Calculated properties

According to PET-OMAD-S (machine-learned potential), Ca4PbTe5 (I4/mmm) (+5.4% shear strain between [100] and [001]) has a lowest zone-center optical phonon frequency (negative if imaginary) of 25.04 cm-1. According to LDA, Y₈Ru₂CoNi (P422, No. 89) has an electronic DOS in a window of about ±0.4 eV centered on the Fermi energy of 1.064 states/eV per atom and an energy of mixing ΔE_mix (reference states: Y₄RuCo and Y₄RuNi, both in space group I422) of -0.519 meV/atom. At the PBEsol level, Ag₂TlBiCl₆ (R3, No. 146) (+3% equibiaxial strain in (0001)) shows a cell volume per atom of 27.5 A^3/atom. According to PBEsol, CuAlS2 (P63/mmc) (+1.2% uniaxial strain along [11-20]) (remark: without LO-TO splitting) has an ω_max(Γ) of 494 cm-1. In experiments on unstrained CuAlS2 (I-42d), the highest zone-centre phonon is 446 cm⁻¹ (single crystal, 300 K, Raman scattering). At the r²SCAN level, cadmium orthogermanate (C2/m, No. 12) shows a cell volume per atom of 11.7 A^3/atom. Experiment gives Cd2GeO4 (Pnma) a volume of 13.54 Å³/atom (diffraction). At the PBEsol level, Zr₃SiO₈ (I-42m, No. 121) shows a lowest zone-center optical phonon frequency (negative if imaginary) of 130.9 cm-1. At the rVV10 level, ZrPt₃S₈ (P-3m1, No. 164) shows a C33 of 37.53 GPa, a C44 of 19.74 GPa and a νH of 0.232. At the HSE06 level, Mg4SSe3 (Pmmm) shows a computed smallest valence-to-conduction band gap at the same k-point of 2.777 eV. At the MACE-MPA-0 (machine-learned potential) level, NiCo3 (Pmmm) (remark: without LO-TO splitting) shows an ω_max(Γ) of 239 cm-1. According to HSEsol, VZn3Ga3 (R-3m) has a computed bandgap energy of 0.00 eV. At the AM05 level, Sr4Ti3O10 (I4/mmm) (+1% biaxial strain in the (001) plane, other dimensions held) shows a computed smallest valence-to-conduction band gap at the same k-point of 2.103 eV. According to DD-RSH-CAM, nitrogen dioxide (Im-3, No. 204) (under 4 GPa) has a computed bandgap energy of 7.24 eV. At the r²SCAN level, K2NiF4-type Ba₂ZrO₄ (under 9 GPa) shows a cell length a of 4.108 Å, a lattice parameter c of 13.17 Å, a ρ_calc of 6.427 g/cm³, a mean NN distance of 2.204 Å, a shortest Zr–neighbor distance in the first coordination shell of 2.054 Å and a first-shell Zr bond distance (max.) of 2.099 Å. Experiment gives Ba2ZrO4 (I4/mmm) at ambient pressure a = 4.205, c = 13.587 Å (diffraction). At the r²SCAN level, tritin tetroxide (P2₁/c, No. 14) (remark: doubtful: it includes the strain energy of another functional's geometry) shows a formation enthalpy of -1.59 eV atom⁻¹. According to WC, MoGeSi (Imm2, No. 44) (constrained to the TiGeSi lattice) has an electronic DOS in a window of about ±0.2 eV centered on the Fermi energy of 0.366 states/eV per atom and a mean Fermi velocity ⟨vF⟩ of 4.648 10⁵ m/s. According to PET-OMat-S (machine-learned potential), Na₂YCuI₅Br (P1, No. 1) (remark: without LO-TO splitting) has an ω_max(Γ) of 186 cm-1. According to HSE06, Fe6GaGe (P4/mmm) (remark: doubtful: it relaxed to a cell whose proportions differ from the given one's by over 8%) has a cell volume per atom of 13.1 A^3/atom. At the r2SCAN+rVV10 level, Mo2TiS5Se (Cm) (on the lattice of Hf2TiS5Se) shows a mean NN distance of 2.419 Å and an average distance from the Mo site to its 6 nearest neighbors of 2.512 Å. At the LDA level, PtZnF4 (I-4) (remark: doubtful: it relaxed to a cell whose proportions differ from the given one's by over 8%) shows a cell volume per atom of 12.2 A^3/atom. According to PET-OMat-S (machine-learned potential), Ti2GaP (Cmcm) has a compression modulus of 120 GPa. According to r²SCAN, BaSrAg4Ge2Si2 (Amm2) (+1.5% biaxial strain in the (001) plane) has a cell length a of 6.469 Å, a b lattice parameter of 6.483 Å, a lattice parameter c of 10.49 Å, a ρ_calc of 6.477 g/cm³, a mean NN distance of 2.703 Å and a shortest Ba–neighbor distance in the first coordination shell of 3.431 Å. At the HSE06 level, AuLi₄ (I4/mmm, No. 139) (constrained to the AuMg₄ lattice) (remark: doubtful: it relaxed to a cell whose proportions differ from the given one's by over 8%) shows a lowest zone-center optical phonon frequency (negative if imaginary) of 63.52 cm-1. At the r2SCAN+rVV10 level, ZrSnPtS6 (P3m1) (remark: without LO-TO splitting) shows an ω_max(Γ) of 367 cm-1. At the PBEsol level, chalcopyrite LGSe (remark: doubtful: two programs disagree under PBEsol) shows a lattice thermal conductivity (κxx + κyy + κzz)/3 at 300 K of 7.613 W/(m K), a κph(300 K) perpendicular to the c axis of 6.640 W/(m K), a c-axis component of the lattice thermal conductivity tensor at 300 K of 9.558 W/(m K) and a mean phonon thermal conductivity κph at 300 K, excluding phonon-isotope scattering of 7.847 W/(m K).